{"formula": "TiPt9Pd2", "sg": "P4/mmm", "case": "In(Pd) center, sublattice concentration 1/4", "xc": "TM", "D(E) averaged from about 0.4 eV below to about 0.4 eV above EF [states/eV per atom]": 1.000}
{"formula": "ordered PbSe0.25Te0.75", "sg": "P-1", "case": "In(Pb) center (next to 1 Se and 5 Te), sublattice concentration 1/16", "xc": "r²SCAN+rVV10", "substitutional energy [eV]": 0.53}
{"formula": "SnSSe", "sg": "R3m", "xc": "hybrid DFT (HSE06)", "calculated maximum bandgap in the neighbourhood of the Fermi energy [eV]": 1.349, "calculated energy separation between the highest filled and lowest empty states [eV]": 1.349, "expt.": "SnSSe (alloy, P-3m1): band gap 1.59 eV (nanostructure, diffuse reflectance)"}
{"formula": "Ti2AgCuAl2", "sg": "Amm2", "case": "neutral Ag(Ti) center (next to 3 Ag, 5 Al, 4 Cu and 4 Ti), 36-site supercell, all Δμ = 0 relative to the elemental phases", "xc": "DFT-PBEsol", "defect formation energy [eV]": 0.41}
{"formula": "CdCN2", "sg": "R-3m", "case": "Mn(Cd) center, 6.25% Mn substitution", "xc": "DFT-PBEsol", "cell spin magnetic moment [μB]": 5, "maximum local spin moment [μB]": 4.237}
{"formula": "SnPSe3", "sg": "Pc", "xc": "DFT-PBEsol", "lattice parameter along the a axis [Å]": 6.813, "length of lattice vector b [Å]": 7.641, "lattice constant c [Å]": 11.52, "conventional unit cell angle β [deg]": 124.9, "expt.": "a = 6.814, b = 7.717, c = 11.694 Å (single crystal, 173 K, single-crystal X-ray diffraction, on the paper's own axes)"}
{"formula": "HfCoGe", "sg": "P-62c", "case": "neutral Ge(Co) center (next to 3 Ge and 6 Hf), 36 atoms per supercell", "xc": "HSE12s", "D(E) averaged from about 0.4 eV below to about 0.4 eV above EF [states/eV per atom]": 0.234}
{"formula": "La8AgCu2", "sg": "C2/m", "xc": "N12", "remark": "doubtful: it includes the strain energy of another functional's geometry", "formation energy [eV/atom]": -0.06}